1. N2 O3 Zr3 (Cmcm, #63): r2SCAN+D3(BJ)-ATM V/N 14 Å³ per atom
2. Cd1 S1 Se3 Sn3 (R3m, #160): SevenNet-l3i5 (machine-learned potential) V/N 26 Å³ per atom
3. ilmenite-type MnNiO3 (R-3), -3% biaxial strain in the (0001) plane: r²SCAN V/N 9 Å³ per atom
4. CaRuCu2 (R3m): HISS V/N 19 Å³ per atom
5. Al1 Ge1 P1 S1 (P3m1, #156): vdW-DF3-opt1 V/N 22 Å³ per atom
6. Mg1 O4 Sc2 (Imma, #74): r²SCAN V/N 12 Å³ per atom
7. Al1 As1 In2 Sb2 (P3m1, #156), under biaxial strain of -1% in the (0001) plane: GGA-PBEsol V/N 30 Å³ per atom
8. KTaN2 (I-42d): r²SCAN V/N 18 Å³ per atom
9. Sc2 Zn6 Zr1 (P6/mmm, #191): GGA-PBEsol V/N 17 Å³ per atom
10. Ca1 Co2 Ge2 (Fmmm, #69): r²SCAN V/N 16 Å³ per atom
11. Al2 As1 In2 N3 (Pm, #6): HSE V/N 15 Å³ per atom
12. N2 Ru1 Ti1 V2 (Imm2, #44): r2SCAN+SOC V/N 11 Å³ per atom
13. In2 N1 Ti6 (Fm-3m, #225): HISS V/N 16 Å³ per atom
14. Cr3 N1 Pd1 (Pm-3m, #221): HSE V/N 11 Å³ per atom
15. Ag1 Al3 Ti2 (P3m1, #156): PET-OMAD-S (machine-learned potential) V/N 16 Å³ per atom
16. F4 La2 Sr1 Te2 (I4/mmm, #139): r2SCAN+D3(BJ) V/N 21 Å³ per atom
17. Cl3 I1 Pt1 (C2/m, #12), under biaxial strain of -2.4% in the (001) plane: rVV10 V/N 25 Å³ per atom
18. Cu2 Ge1 Hg1 S1 Se1 Te2 (Cm, #8), uniaxial strain ε = -1.2% along [001]: GGA-PBEsol V/N 24 Å³ per atom
19. fct CoPt: EAM (force field) V/N 13 Å³ per atom [experiment: volume 13.34 Å³/atom (diffraction)]
20. SnGe (P-6m2): PET-MAD-S 1.6 (machine-learned potential) V/N 29 Å³ per atom
21. Ag2CdVTe4 (I-42m): PET-OMat-S (machine-learned potential) V/N 32 Å³ per atom
22. Ag2 La1 Ni3 (Cmmm, #65): r2SCAN+rVV10 V/N 16 Å³ per atom
23. ordered Ta0.5Nb0.5Pd (P4/mmm, #123): MS0 V/N 16 Å³ per atom
24. Al1 P1 S3 Se1 (P1, #1), under biaxial strain of -0.8% in the (001) plane: r²SCAN V/N 24 Å³ per atom
25. Ni2 P2 Zr1 (I4/mmm, #139), under biaxial strain of +0.5% in the (100) plane: CHGNet 0.3.0 (machine-learned potential) V/N 13 Å³ per atom
26. Au2 Sn1 Zn1 (Fm-3m, #225): r2SCAN+rVV10 V/N 19 Å³ per atom
27. Bi1 Nd2 O2 (I4/mmm, #139): r²SCAN V/N 22 Å³ per atom
28. O6 V2 Zn1 (Amm2, #38), under biaxial strain of -1% in the (001) plane: MACE-MPA-0 (machine-learned potential) V/N 16 Å³ per atom [experiment: unstrained O6 V2 Zn1 (C2): volume 11.07 Å³/atom (diffraction)]
29. Rh1 Sn2 (Fm-3m, #225), under biaxial strain of +2% in the (001) plane: rev-vdW-DF2 V/N 23 Å³ per atom [experiment: unstrained Rh1 Sn2 (I4/mcm): volume 19.25 Å³/atom (diffraction)]
30. In7P2As3Sb2 (R3m), -2.25% uniaxial strain along [1-100]: PET-OMat-S (machine-learned potential) V/N 30 Å³ per atom
31. Al1 Co2 Ni1 (P4/mmm, #123), at 12 gigapascals: GGA-PBEsol V/N 10 Å³ per atom
32. Au1 Cu4 Hf1 (F-43m, #216), under biaxial strain of +1% in the (001) plane: r²SCAN V/N 14 Å³ per atom